Simulation summary

| Compound | Symmetry | Case | experiment | Functional | Result |
|---|---|---|---|---|---|
| LaAuAl3 | I4mm | at 1.5 GPa | LaAuAl3 (I4mm) at ambient pressure: a = 4.366 Å (295 K) | DFT-PBEsol | a-axis lattice constant 4.315 Å; length of lattice vector c 10.81 Å; density 6.880 g/cm^3; avg. NN distance r_NN 2.645 Å; minimum first-shell coordination distance d_min of La 3.209 Å; distance from lanthanum to the furthest atom in its first coordination sphere 3.925 Å |
| Rb2Zn3GeAs4 | C222, #21 | +2% isotropic strain within the (001) plane | - | DFT-PBEsol | a-axis lattice constant 5.871 Å; cell parameter along the b axis 14.85 Å; length of lattice vector c 5.654 Å; density 4.982 g/cm^3; avg. NN distance r_NN 2.732 Å; minimum first-shell coordination distance d_min of Zn 2.550 Å |
| KCu2NbSe4 | Ama2, #40 | under an applied pressure of 1 GPa | KCu2NbSe4 (Ama2): a = 7.645, b = 18.791, c = 5.663 Å (diffraction, on the paper's own axes) | DFT-PBE | a-axis lattice constant 7.673 Å; cell parameter along the b axis 18.82 Å; length of lattice vector c 5.677 Å; density 4.658 g/cm^3; avg. NN distance r_NN 2.551 Å; minimum first-shell coordination distance d_min of Cu 2.436 Å |
| dibismuth triselenide (Bi2Se3) | - | 2D form | - | DFT-r2SCAN | a-axis lattice constant 4.143 Å; cell parameter along the b axis 10.33 Å; avg. NN distance r_NN 2.771 Å; vertical distance between the top and bottom atoms 6.176 Å |
| copper iron diselenide (CuFeSe2) | P-42m, #111 | -1.5% isotropic strain within the (001) plane | unstrained CuFeSe2 (eskebornite, Pm-3m): density 5.44 g/cm³ (calculated from X-ray cell) | DFT-PBEsol | a-axis lattice constant 5.266 Å; length of lattice vector c 5.400 Å; density 6.151 g/cm^3; avg. NN distance r_NN 2.360 Å; minimum first-shell coordination distance d_min of Cu 2.394 Å; distance from copper to the furthest atom in its first coordination sphere 2.700 Å |
| Li2SrSnS4 | I-42m, #121 | - | a = 6.659, c = 7.918 Å (tetragonal), density 3.296 g/cm³ (tetragonal, calculated from X-ray cell) | DFT-PBEsol | a-axis lattice constant 6.649 Å; length of lattice vector c 7.829 Å; density 3.343 g/cm^3; avg. NN distance r_NN 2.495 Å; minimum first-shell coordination distance d_min of Li 2.452 Å; distance from lithium to the furthest atom in its first coordination sphere 2.452 Å |
| titanium aluminium carbide 312 (Ti3AlC2) | P63/mmc, #194 | - | a = 3.078, c = 18.579 Å (312 MAX phase, polycrystal, XRD Rietveld refinement), density 4.2 g/cm³ (312 MAX phase) | DFT-PBEsol | a-axis lattice constant 3.053 Å; length of lattice vector c 18.51 Å; density 4.327 g/cm^3; avg. NN distance r_NN 2.218 Å |
| Ge2Ga2Te5 | P-3m1, #164 | - | - | rev-vdW-DF2 | a-axis lattice constant 4.130 Å; length of lattice vector c 16.41 Å; density 6.320 g/cm^3; avg. NN distance r_NN 2.842 Å |
| cobalt monoaluminide (CoAl) | R-3m, #166 | - | CoAl (B2, Pm-3m): density 6.14 g/cm³ (from lattice parameters) | DFT-PBEsol | a-axis lattice constant 2.682 Å; length of lattice vector c 11.51 Å; density 5.970 g/cm^3; avg. NN distance r_NN 2.465 Å; minimum first-shell coordination distance d_min of Al 2.465 Å; distance from aluminum to the furthest atom in its first coordination sphere 2.682 Å |
| B1 cadmium monoxide | - | - | a = 4.695 Å (cubic), density 8.2 g/cm³ (rock-salt) | DFT-PBE | a-axis lattice constant 4.783 Å; density 7.796 g/cm^3; avg. NN distance r_NN 2.391 Å; minimum first-shell coordination distance d_min of O 2.391 Å; distance from oxygen to the furthest atom in its first coordination sphere 2.391 Å |
| Ga2SeS | P-6m2, #187 | - | - | PBE+D3(BJ) | a-axis lattice constant 3.681 Å; length of lattice vector c 15.70 Å; density 4.513 g/cm^3; avg. NN distance r_NN 2.406 Å |
| AgLiTa2S6 | Cmmm, #65 | under an applied pressure of 3 GPa | - | DFT-r2SCAN | a-axis lattice constant 9.061 Å; cell parameter along the b axis 9.076 Å; length of lattice vector c 4.723 Å; density 5.722 g/cm^3; avg. NN distance r_NN 2.463 Å; minimum first-shell coordination distance d_min of Ta 2.361 Å |
| Ta6Fe8Ni8Ge7 | Fm-3m, #225 | - | - | DFT-PBE | a-axis lattice constant 11.44 Å |
| zinc monoselenide (ZnSe) | P4/nmm, #129 | +1.5% isotropic strain within the (001) plane | unstrained ZnSe (F-43m): density 5.33 g/cm³ | PBE+D3(BJ) | a-axis lattice constant 4.133 Å; length of lattice vector c 5.066 Å; density 5.538 g/cm^3; avg. NN distance r_NN 2.526 Å; minimum first-shell coordination distance d_min of Zn 2.526 Å; distance from zinc to the furthest atom in its first coordination sphere 2.526 Å |
| SnSiWO6 | R3, #146 | +0.5% [0001] uniaxial strain | - | DFT-PBE | a-axis lattice constant 5.474 Å; length of lattice vector c 13.91 Å; density 5.887 g/cm^3; avg. NN distance r_NN 1.858 Å; minimum first-shell coordination distance d_min of O 1.804 Å; distance from oxygen to the furthest atom in its first coordination sphere 1.871 Å |
| Rb2MnFeF8 | P21/c, #14 | - | - | PBE+U | a-axis lattice constant 6.248 Å; cell parameter along the b axis 7.870 Å; length of lattice vector c 7.838 Å; angle between the a and c axes of the conventional cell 90.70 deg |
| CSi2 | P-3m1 | - | - | DFT-PBEsol | a-axis lattice constant 3.196 Å; length of lattice vector c 8.634 Å; density 2.965 g/cm^3; avg. NN distance r_NN 1.908 Å; minimum first-shell coordination distance d_min of C 1.892 Å; distance from carbon to the furthest atom in its first coordination sphere 1.940 Å |
| CoCuSi4 | R-3m | at 2 GPa | - | DFT-PBEsol | a-axis lattice constant 3.838 Å; length of lattice vector c 18.73 Å; density 4.896 g/cm^3; avg. NN distance r_NN 2.303 Å; minimum first-shell coordination distance d_min of Co 2.266 Å; distance from cobalt to the furthest atom in its first coordination sphere 2.321 Å |
| RhNiAl2 | P4/mmm, #123 | -2.4% isotropic strain within the (001) plane | - | DFT-PBEsol | a-axis lattice constant 2.860 Å; length of lattice vector c 6.021 Å; density 7.267 g/cm^3; avg. NN distance r_NN 2.503 Å; minimum first-shell coordination distance d_min of Al 2.485 Å; distance from aluminum to the furthest atom in its first coordination sphere 3.132 Å |
| orthorhombic caesium lead bromide | - | +1% [100] uniaxial strain | CsPbBr3 (perovskite, Pnma): a = 5.874 Å (on the paper's own axes); unstrained CsPbBr3 (orthorhombic, Pnma): density 4.87 g/cm³ (300 K) | DFT-r2SCAN | a-axis lattice constant 9.947 Å; cell parameter along the b axis 4.594 Å; length of lattice vector c 16.89 Å; density 4.989 g/cm^3; avg. NN distance r_NN 3.118 Å; minimum first-shell coordination distance d_min of Pb 2.868 Å |
| GaAlN2O8 | C2 | +0.8% biaxial strain in the (001) plane | - | DFT-PBE | a-axis lattice constant 6.283 Å; cell parameter along the b axis 6.508 Å; length of lattice vector c 6.582 Å; density 3.119 g/cm^3; avg. NN distance r_NN 1.458 Å; minimum first-shell coordination distance d_min of Ga 1.871 Å |
| AlTiO3 | Pm-3m, #221 | under an applied pressure of 4 GPa | - | DFT-PBEsol | a-axis lattice constant 3.793 Å; density 3.738 g/cm^3; avg. NN distance r_NN 2.054 Å; average distance from the Al site to its 12 nearest neighbors 2.682 Å |
| BaSr2O3 | P-3m1, #164 | - | - | DFT-PBEsol | a-axis lattice constant 3.707 Å; length of lattice vector c 9.131 Å; density 5.511 g/cm^3; avg. NN distance r_NN 2.609 Å; minimum first-shell coordination distance d_min of Ba 2.699 Å; distance from barium to the furthest atom in its first coordination sphere 2.699 Å |
| Pt2PdNiSi4 | Pm, #6 | under an applied pressure of 15 GPa | - | DFT-PBE | a-axis lattice constant 5.373 Å; cell parameter along the b axis 3.457 Å; length of lattice vector c 5.808 Å; density 10.28 g/cm^3; avg. NN distance r_NN 2.350 Å; minimum first-shell coordination distance d_min of Pt 2.339 Å |